crystal	space group	system	observed	method	result
MoReS<sub>2</sub>Se<sub>2</sub>	P-6m2	-0.5% biaxial strain parallel to (0001)	-	PBE	near-Fermi-level density of states (DOS, window half-width ≈ 0.2 eV) 0.441 states/eV per atom
Rb2Pd3Se4	Fddd	-	-	r2SCAN	calculated smallest valence-to-conduction band gap at the same k-point 1.206 eV
Cs<sub>4</sub>Au<sub>6</sub>S<sub>5</sub>	P31m	under 0.5 GPa	-	PBEsol	calculated band gap E<sub>g</sub> 2.15 eV
LaPd<sub>2</sub>P<sub>2</sub>	I4/mmm	+2.4% biaxial strain parallel to (001)	-	PBEsol	atomic volume 17.5 Å³/atom
ZrIr<sub>3</sub>B<sub>2</sub>	P6/mmm	-	-	PBE	near-Fermi-level density of states (DOS, window half-width ≈ 0.2 eV) 0.381 states/eV per atom
D023 ZrAl3	I4/mmm	-	volume 17.26 Å³/atom (diffraction)	r2SCAN	atomic volume 17.2 Å³/atom
NiFe	R-3m	-	Fe0.5Ni0.5 (alloy, Fm-3m): ordered moment 2.54 μB (single crystal, for Fe, 300 K, disordered, neutron scattering)	vdW-DF2	near-Fermi-level density of states (DOS, window half-width ≈ 0.2 eV) 1.045 states/eV per atom; average v<sub>F</sub> 3.196 10⁵ m/s; degree of spin polarisation around E<sub>F</sub> -69.93 %; largest local magnetic moment (spin contribution) 2.736 μ_B
NaHgAsS<sub>3</sub>	Cc	-	-	PET-MAD-S 1.6 (machine-learned potential)	frequency of the lowest Γ-point optical mode (negative values denote imaginary frequencies) 34.60 cm-1
GeSSe	-	sheet	-	PBE	in-plane ⟨Y<sub>2D</sub>⟩ 71.53 N/m
B<sub>2</sub>NP	R3m	Pm-ordered, unlike-pair fraction 50%	-	PBE	lattice parameter a 2.927 angstrom; c 14.30 angstrom; volumetric mass density 3.118 g/cm^3; average nearest-neighbor distance ⟨d<sub>NN</sub>⟩ 1.694 angstrom
ZrNCl	-	sheet, uniaxial ΔL/L<sub>0</sub> = +0.75% along the in-plane direction orthogonal to a shortest lattice vector	-	SevenNet-0 (machine-learned potential)	strain energy 0.306 meV per atom; uniaxial stress (tension positive) 0.680 N/m
SnSe	-	sheet, -1% equibiaxial in-plane strain	-	HSE06@PBE	calculated smallest valence-to-conduction band gap at the same k-point 1.302 eV
Bi<sub>4</sub>PO<sub>4</sub>I	C2/m	+1.5% biaxial strain parallel to (001)	-	PBEsol	first-shell O bond distance (max.) 2.433 angstrom; ε<sub>⊥</sub> (normal to the (001) plane) -1.121 %
NbSiC<sub>2</sub>	P3m1	-	-	MACE-MPA-0 (machine-learned potential)	formation energy 0.07 eV per atom
Ag<sub>3</sub>Cl<sub>2</sub>Br	Immm	-	-	SCAN	effective mass of electrons 0.26 m_0
SnGe<sub>4</sub>Si<sub>7</sub>	Cm	-	-	GFN1-xTB (tight binding)	incompressibility 78 GPa